Computed values

| compound | symmetry | system | method | volume [Å³ per atom] | measured |
|---|---|---|---|---|---|
| Sn2NiCo | Pmm2 | - | PBE | 16.8 | - |
| Ga3As2Sb | C222_1 | - | PBEsol | 24.5 | - |
| Ba2LiOsO6 | Fm-3m | +0.75% biaxial strain in the (111) plane | PET-OMat-S (machine-learned potential) | 13.9 | unstrained Ba2LiOsO6 (Fm-3m): volume = 13.31 Å³/atom (diffraction) |
| Cu5Ir | R-3m | at 3 GPa | PBE | 13.0 | - |
| D022 titanium trialuminide | - | -2.4% uniaxial strain along [110] | PET-OMat-S (machine-learned potential) | 15.5 | - |
| CoRu | P3m1 | +1% biaxial strain in the (0001) plane | PBEsol | 12.1 | - |
| 4H-germanium | - | - | LDA | 21.8 | Ge (Fd-3m): volume = 22.63 Å³/atom (298 K, diffraction) |
| Ga4PAs3 | Amm2 | +2.4% uniaxial strain along [100] | GFN1-xTB (tight binding) | 23.9 | - |
| antimony sulfide (Sb2S3) | Pnma | - | PBE+D3(BJ) | 23.4 | volume = 24.41 Å³/atom (diffraction) |
| HgCsSb | P6_3/mmc | - | LDA | 37.9 | - |
| Ga3Sr | Pm-3m | - | MACE-MPA-0 (machine-learned potential) | 23.5 | - |
| ZnAuMn2 | P4/mmm | - | PBEsol | 14.4 | - |
| NiAuSn8 | C222 | +2% biaxial strain in the (001) plane | PBE | 26.0 | - |
| Ga2PtFe | P4/mmm | - | PBEsol | 13.0 | - |
| Bi2NiRu | P-3m1 | - | MACE-MPA-0 (machine-learned potential) | 20.2 | - |
| orthorhombic-I HfO2 | Pbca | - | MACE-MPA-0+D3(BJ) (machine-learned potential) | 11.6 | volume = 11.04 Å³/atom (diffraction) |
| HoB2 | P6/mmm | +1% biaxial strain in the (0001) plane | PBE | 12.0 | unstrained HoB2 (P6/mmm): volume = 11.85 Å³/atom (diffraction) |
| SnPb4Se5 | I4/mmm | -1.6% uniaxial strain along [001] | PET-OMAD-S (machine-learned potential) | 27.6 | - |
| Sn2SSe | R-3m | - | PET-OMAD-S (machine-learned potential) | 24.9 | - |
| Bi5Sb3 | R3m | -1.6% uniaxial strain along [11-20] | r²SCAN+D4 | 34.1 | - |
| NbVC | P3m1 | - | PET-OMat-S (machine-learned potential) | 12.6 | - |
| WC-type VN | P-6m2 | +1% uniaxial strain along [1-100] | LDA | 8.2 | unstrained VN (Fm-3m): volume = 8.77 Å³/atom (diffraction) |
| TiVCN | R3m | -1.2% uniaxial strain along [0001] | r2SCAN | 9.2 | - |
| titanium orthosilicate (TiSiO4) | C2 | +2% biaxial strain in the (010) plane | rigid-ion Morse (force field) | 14.5 | - |
| PbAl2MgO6 | P4/mmm | - | r²SCAN+rVV10 | 10.1 | - |
| V2WMo | Fm-3m | - | r2SCAN | 14.5 | - |
| TiZrSi4 | F222 | - | PET-MAD-S 1.6 (machine-learned potential) | 15.3 | - |
| TaNb3P4 | Pm | +0.5% uniaxial strain along [001] | PBE | 17.3 | - |
| Nb2Si3C5 | R3m | -1% uniaxial strain along [0001] | PBEsol | 11.7 | - |
| Hf5C2N3 | R-3m | -1.2% biaxial strain in the (0001) plane | PBE | 11.8 | - |
| MoW3S6Se2 | P3m1 | +3% uniaxial strain along [11-20] | MACE-MPA-0+D3(BJ) (machine-learned potential) | 18.8 | - |
| Pd5Pt5Ba2 | Cmmm | - | PET-OMat-S (machine-learned potential) | 19.7 | - |